Calculated properties

Within HSEsol, CoCuAu8 (Cmmm) (remark: not the ground state) is found to have a spin polarisation near the Fermi level of -12.48 % and a highest spin magnetic moment among all atomic sites of 2.527 Bohr magnetons.
Within PBEsol+SOC, HfPd (P4/nmm) is found to have an enthalpy of formation of -0.63 eV/atom. In experiments on HfPd (Cmcm), the formation enthalpy is -134.8 kJ/mol (high-temperature mixing calorimetry at 1400 K).
zinc-blende ZnS (F-43m) was studied in PBEsol, where its cell volume per atom equals 19.2 Å³/atom. In the lab, ZnS (F-43m) shows a volume of 19.84 Å³/atom (diffraction).
Within PBEsol+D4, Cs3SeO4F (P-43m) is found to have a cell volume per atom of 23.6 Å³/atom.
Within r2SCAN, CdSn4Se5 (I4/m) (remark: doubtful: the cell's symmetry or starting geometry may have kept it from a lower structure; without LO-TO splitting) is found to have an ω_max(Γ) of 140 cm⁻¹.
ordered Ge1.5Sn1.5C (Pmm2) was studied in HSE06, where its cell volume per atom equals 19.8 Å³/atom.
Mg6Tl2N (Fm-3m) was studied in WC, where its density of states N(E) averaged over approximately EF ± 0.2 eV equals 0.428 states/eV per atom.
Nb6WZn (I4/mmm) was studied in HSE06, where its enthalpy of formation equals 0.05 eV/atom.
ordered Cs0.5K0.5AgO2 (C2) (-3% biaxial strain in the (001) plane) was studied in r2SCAN, where its distance from silver to the furthest atom in its first coordination sphere equals 2.017 Å and its strain component in the direction normal to (001) equals 0.967 %.
Sr2LaTaO6 (R-3) was studied in r2SCAN, where its enthalpy of formation equals -3.36 eV/atom.
Within vdW-DF, LaAuAl5 (P4/mmm) is found to have a cell volume per atom of 21.6 Å³/atom.
Within MACE-MPA-0 (machine-learned potential), Pb3GeO4 (I4mm) is found to have a cell volume per atom of 20.7 Å³/atom.
Within N12, PdCu (P4/mmm) (on the lattice of AuCu) is found to have a frequency of the lowest Γ-point optical mode (negative values denote imaginary frequencies) of 157.1 cm⁻¹.
MnGaSn (I4mm) was studied in r2SCAN, where its calculated band-gap energy equals 0.00 eV.
MgC2 (P42/mnm) (+0.8% biaxial strain in the (110) plane) was studied in r2SCAN, where its cell volume per atom equals 12.9 Å³/atom.
Within HSE06, Hf2Zr3VN6 (P-62m) is found to have an enthalpy of formation of -1.67 eV/atom.
MoInO4 (I41md) was studied in r2SCAN, where its cell volume per atom equals 12.0 Å³/atom.
Within PBEsol, LiZrRuSb (F-43m) is found to have an elastic stiffness constant C44 of 93.43 GPa, a Poisson's ratio (Hill) of 0.284, a polycrystalline longitudinal sound velocity of 5.482 km/s, a S-wave velocity of the polycrystalline material of 3.011 km/s and a ΘD (elastic) of 394.8 K.
Hf2V2C3N (Pmmm) was studied in BEEF-vdW, where its cell volume per atom equals 10.9 Å³/atom.
Ta3Nb2Ag (P4/mmm) was studied in HSE06, where its calculated band-gap energy equals 0.00 eV.
Within PBEsol, ScAu2Sn (P4/mmm) is found to have an elastic stiffness constant C13 of 102.9 GPa, an elastic stiffness constant C33 of 162.3 GPa, an elastic stiffness constant C44 of 44.08 GPa, a ħω_p (directional average) of 6.270 eV, a free-carrier plasma energy in the ab plane of 5.279 eV and an ωp ∥ c of 7.886 eV.
Within r2SCAN, SrBaNI (P63mc) (remark: doubtful) is found to have a directionally averaged hole effective mass (harmonic mean) of 6.695 m_0.
Within HLE17, BeZnTe2 (P-4m2) is found to have a calculated band-gap energy of 2.59 eV.
NbCo2Cu (Fm-3m) (-1.5% biaxial strain in the (001) plane) was studied in HSE06 (remark: without LO-TO splitting), where its ω_max(Γ) equals 261 cm⁻¹.